According to r²SCAN with HSE06 band edges, interstitial N in orthorhombic ZnGeN2 (Pna21) has a unpaired electrons (charge +2) of 1, a unpaired electrons (charge +1) of 0.00, a unpaired electrons (charge 0) of 1 and a unpaired electrons (charge -1) of 0.00.

According to r²SCAN, the Ca-Be pair (Ca$_{Ga}$–Be$_{i}$) in wurtzite gallium nitride has a binding energy (positive if they attract) (Ca_Ga(-1) + Be_i(+2) → Ca_Ga–Be_i(+1)) of 1.56 eV.

At the r²SCAN+U level, lanthanum chromium oxide (R-3c) shows a formation energy of -3.20 eV/atom. When LaCrO3 (Pnma) is measured, the formation enthalpy is -1536 kJ/mol (298.15 K, from solid-state cell emf measured at 875-1175 K).

According to r²SCAN, the (101) surface of AuBe12 (I4/mmm) (ending in AuBe4 over Be) has a work function of 4.76 eV.

According to r²SCAN with HSE06 band edges, W vacancy in YWN3 (P21/m) has a transition level above valence band (+4/+2) of 0.19 eV, a transition level below conduction band (+4/+2) of 2.20 eV, a transition level above valence band (+2/+1) of 1.65 eV, a transition level below conduction band (+2/+1) of 0.73 eV, a transition level above valence band (+1/0) of 1.73 eV and a transition level below conduction band (+1/0) of 0.66 eV.

According to HSE, a (100)-oriented surface of BeCd$_{3}$Se$_{4}$ (P$\bar{4}$3m) (top layer a half layer of Cd, then 2 Se, from the bulk band edges) has an ionization energy of 5.88 eV.

According to r²SCAN, a (110)-oriented surface of Ga$_{3}$Nb$_{5}$ (I4/mcm) (top layer a half layer of Ga, then 2 Nb) has an outer atoms move out from slab middle (Ga) of -0.05 Å.

According to r²SCAN, the (100) surface of VFeSb (F-43m) (ending in half a plane of Fe over VSb) has a surface energy of 1.53 J/m2.

At the r²SCAN level, a neutral B monovacancy in Ru$_{5}$Mg$_{2}$B$_{4}$ (Pbam) (site 4g at 0.04 0.59 0, B-rich) shows a unrelaxed formation energy of 2.41 eV and a change of net moment of 0.0 μB.

At the r²SCAN level, a (100)-oriented surface of ordered Mg$_{0.5}$Zn$_{1.5}$Ga (Immm) (top layer MgZn$_{3}$Ga$_{2}$, then MgZn$_{3}$Ga$_{2}$) shows a surface energy of 0.92 J/m2.

According to r²SCAN with HSE06 band edges, the H interstitial in CaSrNF (R3m) (remark: further charges may be stable) has a transition level above valence band (+1/-1) of 1.86 eV and a transition level below conduction band (+1/-1) of 0.99 eV.

According to r²SCAN+rVV10 with HSE06 band edges, chalcopyrite CdSiSb$_{2}$ has a p type limit above valence band of -0.14 eV and a n type limit below conduction band of 0.28 eV.

According to r²SCAN with HSE06 band edges, a Sn monovacancy in SnBi$_{12}$O$_{20}$ (I23) has a transition level above valence band (+1/-4) of 1.31 eV and a transition level below conduction band (+1/-4) of 2.20 eV.

At the r²SCAN level, a self-trapped electron in BeZnGe2As4 (I-42m) (remark: no self-trapped carrier was found) shows a trapping energy of 0.00 eV.

According to r²SCAN+rVV10 with HSE06 band edges, a Ga antisite on the Al site in AlGaSr$_{2}$Se$_{5}$ (Cmc2$_{1}$) (in the growth that favours it most) has a formation energy with Fermi level at valence band top (charge +2) of 0.74 eV, a formation energy with Fermi level at valence band top (charge +1) of -0.08 eV, a formation energy with Fermi level at valence band top (charge 0) of 0.15 eV, a formation energy with Fermi level at valence band top (charge -1) of 2.12 eV and a formation energy with Fermi level at valence band top (charge -2) of 4.43 eV.

At the r²SCAN level, the (010) surface of SrSn (Cmcm) (ending in Sr over Sn) shows a surface energy of 0.39 J/m2.